Within r2SCAN0, AlTaO4 (space group P-4m2) is found to have a calculated direct band gap of 5.651 eV.
ordered In0.5Al0.5P (space group R3m) (at the lattice parameters of GaAlP2) was studied in DFT (LDA), where its calculated direct band gap equals 2.136 eV. In the lab, In0.5Al0.5P (alloy, F-43m) shows a smallest direct gap of 2.69 eV (film, 5 K).
Within LAK, ordered Al0.5In0.5GaO3 (space group P-3m1) is found to have a calculated direct band gap of 3.205 eV.
Within DFT (PBE), cubic CsI3Pb (1 GPa) is found to have a mean atomic volume of 49.4 Å³ per atom. In experiments on CsI3Pb (Pnma) at ambient pressure, the volume is 44.39 Å³/atom (293 K, diffraction).
Within DFT (PBE), MoNi (space group P4/mmm) is found to have a lowest zone-center optical phonon frequency (negative if imaginary) of 174.1 cm⁻¹.
An atomically thin sheet of InS (strained +1.6% along both in-plane axes) was studied in PBE+D3, where its E(ε) − E(0) equals 3.856 meV atom⁻¹ and its average in-plane stress σ2D (+ tensile, − compressive) equals 1.099 N/m.
Within HSE06@PBE, C6Si5Sn (space group C2) (10 GPa) is found to have a calculated bandgap energy of 2.29 eV.
Within PET-OMat-S (machine-learned potential), O2Ti(B) (+2.4% (001) biaxial strain) is found to have a mean atomic volume of 12.6 Å³ per atom. In the lab, unstrained TiO2 (P42/mnm) shows a volume of 10.41 Å³/atom (diffraction).
Na4IrO4 (space group I4/m) was studied in PW91, where its largest on-site spin moment equals 1.407 μB.
Within DFT (PBEsol), GeSi4Sn (space group P-1) (uniaxially strained by -0.5% along [010]) is found to have a lattice parameter a of 6.903 Å, a lattice parameter b of 6.875 Å, a unit cell dimension c of 6.927 Å, a ρ of 3.747 g cm⁻³, a mean nearest-neighbour (NN) spacing of 2.389 Å and a shortest center-to-vertex distance in the Ge coordination polyhedron of 2.385 Å.
Within DFT (LDA), trigonal Te (space group P3121) (+1.5% (11-20) biaxial strain) is found to have an E(ε) − E(0) of 3.763 meV atom⁻¹ and a mean in-plane stress (negative in compression) of 1.211 GPa.
Within DFT (r2SCAN), Al2NP (space group R3m) is found to have a lowest zone-center optical phonon frequency (negative if imaginary) of 161.4 cm⁻¹.
Within DFT (PBEsol), Ce2O6PbSn (space group R3) (+2% (0001) biaxial strain) is found to have a calculated bandgap energy of 1.28 eV.
Al2NiRu (space group P4/mmm) (uniaxially strained by +3.6% along [001]) was studied in PET-OMat-S (machine-learned potential), where its E(ε) − E(0) equals 10.51 meV atom⁻¹ and its applied uniaxial stress (σ > 0 for tension) equals 6.909 GPa.
BaO7SnTi2 (space group Imma) was studied in SevenNet-0 (machine-learned potential), where its E_f equals -2.56 eV/atom.
zinc blende SZn (uniaxially strained by -1.6% along [110]) was studied in DFT (PBE), where its low-frequency dielectric constant equals 9.3. In the lab, unstrained SZn (F-43m) shows a static permittivity of 8.32 (experimental value quoted from earlier work).
RbNiF3 (space group Pm-3m) was studied in LAK, where its conduction-band effective mass equals 2.41 m_e.
AlGaSe3 (space group C2/m) was studied in PBEsol+D3(BJ) (remark: doubtful: the gap is so narrow that the bands may be inverted), where its conduction-band effective mass equals 0.07 m_e.
body-centered cubic Ta was studied in AM05, where its mean atomic volume equals 17.6 Å³ per atom. In experiments on it, the volume is 18.01 Å³/atom (diffraction).
CrO2Pt (space group C2/m) (uniaxially strained by -3% along [001]) was studied in DFT (PBE), where its lattice parameter a equals 4.988 Å, its lattice parameter b equals 2.992 Å, its unit cell dimension c equals 6.163 Å, its ρ equals 10.32 g cm⁻³, its mean nearest-neighbour (NN) spacing equals 1.979 Å and its shortest center-to-vertex distance in the Cr coordination polyhedron equals 1.972 Å.
Within DFT (r2SCAN), Al2B3GaN6 (space group P-6m2) (remark: doubtful: it includes the strain energy of another functional's geometry) is found to have an E_f of -0.34 eV/atom.
ordered Ge0.25Si0.75 (space group P-4m2) (+2% (100) biaxial strain) was studied in HSE06@PBE, where its calculated bandgap energy equals 0.77 eV.
ordered Ga0.75Al0.25As (space group P-4m2) (-1% (001) biaxial strain) was studied in PBE0+D4, where its calculated direct band gap equals 2.277 eV. In the lab, Ga0.75Al0.25As (alloy, F-43m) shows a band gap of 1.81 eV (film, 300 K, direct, reflectivity).
AuGeNiPd (space group P3m1) was studied in LAK, where its density of states within about 0.2 eV of the Fermi energy equals 0.510 states/eV per atom.